DFT results

Ti6InSn (space group P-6m2) by SCAN+rVV10 → atomic volume 17.7 Å³/atom
Y₃RuNi₂ (space group P4/mmm, no. 123) by LDA → average DOS within approximately ±0.2 eV of the Fermi level 0.553 states/eV per atom
Hf₂Ru (space group P-3m1, no. 164) by r²SCAN → average DOS within approximately ±0.2 eV of the Fermi level 1.183 states/eV per atom
rhombohedral barium bismuthate, uniaxially strained by -1.6% along [0001] by r2SCAN+D3(BJ) → atomic volume 16.3 Å³/atom; vs experiment: unstrained BaBiO3 (R-3): volume 16.58 Å³/atom (diffraction)
CoSiN₂ (space group P6₃/mmc, no. 194) by r²SCAN → ρ 5.034 g/cc, mean nearest-neighbour (NN) spacing 1.784 Å, unit-cell parameter a 2.821 Å, lattice parameter c 11.01 Å, mean bond length between the Si site and its 2 nearest neighbours 1.739 Å
GaAlB2As4 (space group Amm2) by SevenNet-l3i5 (machine-learned potential) → lowest zone-center optical phonon frequency (negative if imaginary) 78.61 1/cm
MnCo₂Sn₃ (space group Cmmm, no. 65) by r2SCAN+rVV10 → net magnetic moment μ 0.73 μB/atom
ordered HgS₀.₅Te₀.₅ (space group Pmn2₁, no. 31), at 1.5 GPa by B3PW91 → atomic volume 29.8 Å³/atom
VB₃ (space group R-3m, no. 166) by r²SCAN → formation energy per atom -0.42 eV/atom
MoSiC₂ (space group P6₃mc, no. 186) by BEEF-vdW → atomic volume 11.7 Å³/atom
Mg3GeS4 (space group I-42m) by PBEsol (remark: without LO-TO splitting) → highest-frequency Γ mode without LO–TO splitting 334 1/cm
Ti₃MnFe₂ (space group P4/mmm, no. 123), at 2 GPa by PBEsol+DMFT → largest paramagnetic-state d-shell local moment at long times 0.478 μB, highest instantaneous on-site magnetic moment of the d electrons 1.937 μB, QP mass enhancement 1.425
Sn₃Ge₃Se₂S₂Te₂ (space group Cm, no. 8) by PBEsol → bulk elastic modulus 41 GPa
ordered Sc₀.₂₅Ga₀.₂₅Al₀.₅N (space group P-42m, no. 111), biaxially strained by +1% in the (001) plane by DD-PBE0 → theoretical minimum direct band gap 4.676 eV
ZrRhBi (space group F-43m, no. 216), fixed ZrRhSb cell by HSE06 → theoretical minimum direct band gap 2.143 eV
Na₂AgCl₃ (space group Immm, no. 71), under biaxial strain of +2% in the (001) plane, other dimensions fixed by PBEsol+D3(BJ) → theoretical energy band gap 2.36 eV